Calculated properties

When tetragonal GaAlP₂ in P4̄m2, #115 is calculated with GFN1-xTB (tight binding), the volume per atom is 21.9 A^3/atom. We ran HSE06 on tetragonal WSO₆ in P4mm, #99 and found that its calculated energy gap is 2.76 eV. We ran PBE on rhombohedral Ag₂ClBr in R3̄m, #166 ((0001) biaxial strain, ε = -3%) and found that its strain perpendicular to the (0001) plane is 4.351 %. When monoclinic InAl₃As₄ in Cm, #8 (uniaxial strain ∥ [001]: +2%) is calculated with PBEsol, the calculated minimum vertical band gap is 1.036 eV. When ZrTiO4 in P21212 (-1.5% biaxial strain in the (010) plane, other dimensions held) is calculated with PBE, the average nearest-neighbor distance is 1.954 Å, the shortest Zr nearest-neighbour distance is 2.020 Å and the d_max from Zr to its first coordination shell is 2.204 Å. We ran PBE on rhombohedral La₂Co₁₇C₃ in R3̄m, #166 and found that its volume per atom is 12.1 A^3/atom. When rhombohedral TiTa in R3̄m, #166 is calculated with PET-MAD-S 1.6 (machine-learned potential), the volume per atom is 18.1 A^3/atom. When Na3Gd3GaAs4 in P63mc is calculated with PBE+U, the magnetic moment is 2.06 μB/atom. We ran PBEsol on orthorhombic Ba₂SiO₄ in Pnma, #62 (P = 4 GPa) and found that its d_max from Ba to its first coordination shell is 2.812 Å and its volumetric change is -4.455 %. We ran SevenNet-0 (machine-learned potential) on BaAlGaO3Cl2 in P-62c (remark: without LO-TO splitting) and found that its highest optical phonon frequency at Γ is 785 cm⁻¹. We ran PET-OMAD-S (machine-learned potential) on ZrTi7Si8 in Amm2 (-0.8% biaxial strain in the (100) plane) and found that its volume per atom is 14.6 A^3/atom. In the lab, SrHfO3 (Pnma) shows a band gap of 6.1 eV (film, spectroscopic ellipsometry). When rhombohedral SrHfO₃ in R3m, #160 (P = 5 GPa) is calculated with GW (G0W0 from PBE), the calculated minimum vertical band gap is 5.825 eV.